First-principles data

Within DFT-HSE06, half-Heusler lithium zinc phosphide (under biaxial strain of -2% in the (111) plane) is found to have a calculated band gap Eg of 1.83 eV. In the lab, unstrained LiZnP (half-Heusler, F-43m) shows a band gap of 2.04 eV.
TiPdAl5 in P4/mmm was studied in DFT (LDA) (remark: doubtful: it includes the strain energy of another functional's geometry), where its formation energy per atom equals -0.47 eV per atom.
LaNiSiN in P4/nmm was studied in SevenNet-l3i5 (machine-learned potential), where its elastic modulus C44 equals 39.47 GPa, its Poisson's ratio (Voigt–Reuss–Hill average) equals 0.362, its vL (polycrystal) equals 5.484 km s⁻¹, its transverse elastic wave velocity in the polycrystal equals 2.548 km s⁻¹ and its Debye temperature from elastic wave velocities equals 342.3 K.
Sn5Si2C in P3m1 was studied in GFN1-xTB (tight binding), where its average volume per atom equals 25.4 Å³ per atom.
α′-Ag3In in Pm-3m (-1% uniaxial strain along [111]) was studied in PET-OMAD-S (machine-learned potential), where its average volume per atom equals 17.7 Å³ per atom. Experiment gives unstrained Ag3In (Pm-3m) a volume of 17.79 Å³/atom (diffraction).
In2PSb in R3m was studied in DFT (LDA) (remark: without LO-TO splitting), where its maximum zone-center phonon frequency (no LO-TO splitting) equals 314 cm⁻¹.
Ca4BaTe5 in I4/mmm was studied in DFT-PBEsol, where its conduction-band effective mass equals 0.34 m0.
Within PET-OMat-S (machine-learned potential), KMg2Cd2Bi3 in R-3m is found to have a lowest Γ-point phonon frequency excluding acoustic modes (imaginary reported as negative) of 22.16 cm⁻¹.
Within DFT-HSE06, TaCo2P2 in P-3m1 (at the lattice parameters of ZrCo2P2) is found to have a calculated band gap Eg of 0.00 eV.
Within DFT-r2SCAN, Nb2VAu2 in Fmmm is found to have an average volume per atom of 16.8 Å³ per atom.
Within DFT-PBEsol, V2SiSb3 in P-4m2 (at the lattice parameters of Ti2SiSb3) is found to have a (ρλ)_c of 30.45 10⁻¹⁶ Ω m².
Within r2SCAN+SOC, BaCaIrAgN in Imma (under biaxial strain of +0.5% in the (001) plane) is found to have a D(E) averaged from about 0.2 eV below to about 0.2 eV above EF of 0.432 states/eV per atom.
Within r2SCAN+D3(BJ), YGaTe3 in Cmc21 is found to have an average volume per atom of 34.0 Å³ per atom.
Tl3VSeS3 in R3m was studied in r2SCAN+SOC, where its formation energy per atom equals -0.68 eV per atom.
Within SevenNet-l3i5 (machine-learned potential), HfZr2PbO8 in I-42m is found to have a formation energy per atom of -2.71 eV per atom.
Within PET-OMat-S (machine-learned potential), Ti6Ga2N in P-3m1 is found to have a formation energy per atom of -0.73 eV per atom.
Within DFT (LDA), Zn4SSe2Te in I-42m is found to have a conduction-band effective mass of 0.10 m0.
Within DFT-HSE06, Y3Hf2ZrP6 in C2/m is found to have an average volume per atom of 20.0 Å³ per atom.
Within RS-DDH, NiAs-type magnesium telluride in P63/mmc is found to have a calculated band gap Eg of 1.56 eV. Experimentally, MgTe (F-43m) has a band gap of 3.6 eV.
Lu2RuAgC in P4/mmm was studied in SevenNet-0 (machine-learned potential), where its elastic modulus C44 equals 8.54 GPa, its Poisson's ratio (Voigt–Reuss–Hill average) equals 0.405, its vL (polycrystal) equals 3.747 km s⁻¹, its transverse elastic wave velocity in the polycrystal equals 1.496 km s⁻¹ and its Debye temperature from elastic wave velocities equals 191.5 K.
Cs3SeO4H in P-43m was studied in MACE-MPA-0 (machine-learned potential), where its formation energy per atom equals -1.24 eV per atom.
RuTe2 (ruthenium ditelluride) in Pa-3 was studied in DFT-HSE06, where its calculated band gap Eg equals 0.75 eV. Measurements on RuTe2 (Pa-3) find a band gap of 0.39 eV (single crystal, optical absorption).
Within DFT-PBEsol, Zr2Si (dizirconium silicide) in I4/mcm (at the lattice parameters of Zr2Ge) is found to have a D(E) averaged from about 0.2 eV below to about 0.2 eV above EF of 0.550 states/eV per atom.
RbCO3 in R-3c (-2.4% biaxial strain in the (11-20) plane) was studied in DFT (LDA) (remark: doubtful: the average over energy may be far from the value at the Fermi level itself, and can even change the other way), where its D(E) averaged from about 0.2 eV below to about 0.2 eV above EF equals 1.097 states/eV per atom.